When C54 TiGe2 in Fddd is calculated with r²SCAN, the volume per atom is 15.8 Å3/atom. In experiments on TiGe2 (Fddd), the volume is 15.97 Å³/atom (diffraction).
When tetragonal Ni4Al in I4/m is calculated with PET-OMat-S (machine-learned potential), the volume per atom is 11.2 Å3/atom.
We ran GGA-PBEsol on tetragonal TiS2 in I41/amd and found that its volume per atom is 18.8 Å3/atom. Experimentally, TiS2 (C2/m) has a volume of 39.12 Å³/atom (diffraction).
When rhombohedral K2B2ZrO6 in R-3m is calculated with B3PW91, the volume per atom is 13.2 Å3/atom. As measured, it has a volume of 12.83 Å³/atom (diffraction).
We ran GGA-PBEsol on Ca2Mg3Pd2 in C2/m and found that its volume per atom is 22.3 Å3/atom.
When trigonal CaInSiH in P3m1 is calculated with r²SCAN, the volume per atom is 19.9 Å3/atom.
We ran rVV10 on rhombohedral ZrSe2 in R-3m and found that its volume per atom is 26.8 Å3/atom.
When Li2PbGeS3Se in Cm (+2% biaxial strain in the (010) plane) is calculated with PET-MAD-S 1.6 (machine-learned potential), the volume per atom is 22.4 Å3/atom.
When orthorhombic CoSi in Pnma is calculated with GFN1-xTB (tight binding) (remark: doubtful: it relaxed to a cell whose proportions differ from the given one's by over 8%), the volume per atom is 12.6 Å3/atom.
We ran N12 on CsCN in Pmmn and found that its volume per atom is 31.6 Å3/atom.
When Mg2ZnHg3Se3Te3 in Cm is calculated with PET-MAD-S 1.6 (machine-learned potential), the volume per atom is 30.3 Å3/atom.
We ran MACE-MPA-0 (machine-learned potential) on NaSc2NbO6 in R3 and found that its volume per atom is 12.5 Å3/atom.